Task: estimate the DFT-LDA result for a Se_N center in ordered Ga0.25Al0.75N (P-43m) (1 in 16) (remark: doubtful).
Answer: net spin magnetization integrated over the cell 0.000 μB and maximum local spin moment 0.000 μB

Task: estimate the DFT-LDA result for NbMoS4 (P-6m2).
Answer: D(E) averaged from about 0.4 eV below to about 0.4 eV above EF 0.363 states/eV per atom

Task: estimate the DFT (PBEsol) result for LaIn2ScO6 (R3).
Answer: formation energy referenced to the R3 phases of In3ScO6 and La3ScO6 -2.609 meV atom⁻¹

Task: estimate the r2SCAN meta-GGA result for cubic double perovskite Ba2YNbO6(110) surface (11.9 Å film).
Answer: surface energy 1.4 J/m^2

Task: estimate the PBEsol+SOC result for ordered PtGe0.5Si0.5 (Pmn21).
Answer: theoretical bandgap energy 0.0 eV

Q: What does DFT (PBEsol) give for C substituting for P in In2AsP (P-4m2) (1 in 8)?
A: The unit-cell parameter a is 4.183 Å, the length of lattice vector c is 5.939 Å, the average distance from the impurity site to the 4 nearest atoms is 2.209 Å and the ΔV/V (per-atom volumes) is -2.853 %.

Task: estimate the DFT (PBEsol) result for ordered SrHf0.5Zr0.5O3(100) surface (I4/m) (11.5 Å film).
Answer: theoretical bandgap energy 3.9 eV

Task: estimate the r2SCAN meta-GGA result for LiRuGa2(110) surface (Fm-3m) (4.3 Å film).
Answer: electron work function 3.9 eV

Task: estimate the DFT (PBEsol) result for ordered Hg0.5Mg0.5S(110) surface (P4/mmm) (5.3 Å film).
Answer: D(E) averaged from about 0.2 eV below to about 0.2 eV above EF 0.189 states/eV per atom

Task: estimate the DFT (PBE) result for a Li_Mg center in BaMgMnO3 (C2) (1 in 6) (remark: doubtful).
Answer: net spin magnetization integrated over the cell 0.241 μB and maximum local spin moment 4.207 μB

Task: estimate the DFT (PBEsol) result for WCoCuAl(110) surface (P4mm) (5.9 Å film).
Answer: net spin moment 0.2 μB/atom

Task: estimate the DFT (PBE) result for VW2N3(010) surface (Amm2) (7.1 Å film).
Answer: D(E) averaged from about 0.2 eV below to about 0.2 eV above EF 0.496 states/eV per atom

Q: What does DFT (PBE) give for the (010) surface of MgZn3O4 (Amm2) (11.9 Å film)?
A: The EA is 5.8 eV.

Task: estimate the WC result for Pb substituting for Li (9-fold site) in hexagonal Li3Sb (P63/mmc) (1 in 18).
Answer: theoretical max. energy gap near EF 0.575 eV and theoretical ε(lowest unoccupied) − ε(highest occupied) 0.000 eV
In experiments on Li3Sb (hexagonal, P63/mmc), the band gap is 1.0 eV (n-type).

Task: estimate the DFT (PBEsol) result for 4H-SiC(10-10) surface (8.0 Å film, hydrogen-capped).
Answer: EA 2.2 eV

Task: estimate the PBE0@PBE result for ordered Ge0.5Si0.5O2(001) surface (P21) (21.1 Å film).
Answer: theoretical min. direct gap 5.614 eV

Task: estimate the r2SCAN meta-GGA result for a Cd_Sn center in Cu3Sn (P63/mmc) (1 in 6) (remark: doubtful).
Answer: substitution energy 0.1 eV

Task: estimate the HSEsol result for ordered Ge0.25Si0.75O2 (Immm).
Answer: theoretical max. energy gap near EF 5.485 eV and theoretical ε(lowest unoccupied) − ε(highest occupied) 5.485 eV

Task: estimate the DFT (PBE) result for ordered YScAl0.5In0.5N3 (C2).
Answer: formation enthalpy -1.2 eV atom⁻¹

Task: estimate the DFT (PBE) result for SnF2 (P41212).
Answer: unit-cell parameter a 5.287 Å, length of lattice vector c 8.584 Å, D_calc 4.338 g/cm³, avg. NN distance rNN 2.120 Å and minimum atomic pair distance r_min 2.120 Å
Experiment gives SnF2 (monoclinic, C2/c) a density of 4.87 g/cm³ (293 K).

Q: What does HSE06 hybrid DFT give for a Zr_Sn center in a sheet of SnSe2 (1 in 12)?
A: The ionisation energy is 6.5 eV.

Q: What does WC give for cubic ZrN(001) surface (4.6 Å film)?
A: The D(E) averaged from about 0.2 eV below to about 0.2 eV above EF is 0.485 states/eV per atom.

Task: estimate the DFT-LDA result for V substituting for Sn (site 4 of 4) in Sn2S3Se (P3m1) (1 in 12) (remark: doubtful: it includes the strain energy of another functional's geometry).
Answer: substitution energy -1.0 eV

Q: What does SevenNet-l3i5 (machine-learned potential) give for Bi2O2Se(101) surface (I4/mmm) (11.1 Å film)?
A: The surface energy is 0.4 J/m^2.

Q: What does EAM (force field) give for CoAl7(010) surface (C2/m) (4.3 Å film)?
A: The surface energy is 1.5 J/m^2.

Q: What does DFT (PBE) give for N substituting for O in Cu2O (Cmme) (under +2.4% of biaxial strain in the (110) plane, 25% N)?
A: The b-axis lattice constant is 6.239 Å, the length of lattice vector c is 4.412 Å, the average distance from the impurity site to the 4 nearest atoms is 1.834 Å and the ΔV/V (per-atom volumes) is -1.340 %.

Q: What does HSE06@PBE give for an Al_Ge center in Li2GeO3 (Cmc21) (1 in 6)?
A: The theoretical max. energy gap near EF is 3.994 eV, the theoretical ε(lowest unoccupied) − ε(highest occupied) is 1.704 eV, the net spin magnetization integrated over the cell is 1 μB and the maximum local spin moment is 0.242 μB.
In the lab, undoped Li2GeO3 (Cmc21) shows an optical gap of 6.0 eV.

Q: What does PBE+D3(BJ) give for layered hexagonal AlN(10-10) surface (14.3 Å film) (remark: doubtful: it includes the strain energy of another functional's geometry)?
A: The surface energy is 2.3 J/m^2.

Q: What does DFT (PBE) give for ordered NaAl0.5In0.5Si2O6 (C2)?
A: The bulk modulus is 105 GPa.

Q: What does DFT (PBE) give for YInB2N4(010) surface (Cm) (5.8 Å film)?
A: The surface energy is 0.4 J/m^2.

Task: estimate the PET-OMat-S (machine-learned potential) result for YScInN3 (C2/m).
Answer: lowest Γ-point phonon frequency excluding acoustic modes (imaginary reported as negative) 116.3 cm^-1

Q: What does HSE06@PBE give for wolframite-type ZnWO4(001) surface (5.0 Å film)?
A: The ionisation energy is 9.1 eV.